Simulation summary

In experiments on BaTe (Fm-3m), the formation enthalpy is -266 kJ/mol (NaCl type (B1), 298 K).
Task: estimate the DFT-PBE result for rock-salt BaTe (Fm-3m).
Answer: energy of formation -1.8 eV per atom

As measured, In0.5Ga0.5N (alloy, wurtzite, P63mc) has a band gap of 1.75 eV (film, 295 K, optical absorption).
Q: What does HSE06@PBE give for trigonal GaInN2 (P3m1) ((0001) plane strained biaxially by -2%)?
A: The calculated band gap is 1.4 eV.